First-principles data

## SrBa4Te5 (space group I4/mmm)
DFT-r2SCAN results
hole effective mass m_h* harmonically averaged over directions: 0.425 m_0

## Al2Au2Se3S (space group P1)
DFT-r2SCAN results
calculated VBM–CBM gap: 1.10 eV

## CS14 (space group R-3m), at 3 GPa
r2SCAN+D3(BJ) results
V/N: 21.8 A^3/atom
experiment: CS14 (R-3m) at ambient pressure: volume = 25.30 Å³/atom (diffraction)

## GaCuBr4 (space group I-4)
DFT-r2SCAN results
remark: doubtful: two programs disagree under PBEsol
lattice constant a: 5.796 angstrom

## Au2Mg2Sr2Si3Ge (space group C2)
DFT-HSE06 results
V/N: 20.8 A^3/atom

## Li2PtO3 (space group C2/m)
DFT (LDA) results
calculated E_g (direct): 1.921 eV
experiment: band gap = 2.3 eV (UV-visible reflectance)

## Ti2Zr2N3 (space group C2/m), on the lattice of Ti2V2N3
DFT-r2SCAN results
λ_e-ph: 0.457
mean free path of electrons at 300 K: 6.342 nm

## Hf2ZrVN4 (space group Pmm2), on the lattice of Hf2ZrTaN4
HISS results
calculated VBM–CBM gap: 0.00 eV

## Al4NiCo (space group P4/mmm)
DFT-HSE06 results
remark: doubtful
mixing energy relative to CoAl2 and NiAl2 in the Fm-3m structure: -4.939 meV per atom

## TaIrGe (space group F-43m)
PBEsol+SOC results
average electron effective mass: 0.25 m_0

## CdZn4Se4Te (space group Imm2)
DFT-r2SCAN results
hole effective mass m_h* harmonically averaged over directions: 0.562 m_0

## Zn2Cd3SeTe4 (space group I-4m2)
PET-OMat-S+D3(BJ) (machine-learned potential) results
minimum optical phonon frequency ω_min at the Γ point (imaginary modes negative): 26.80 cm-1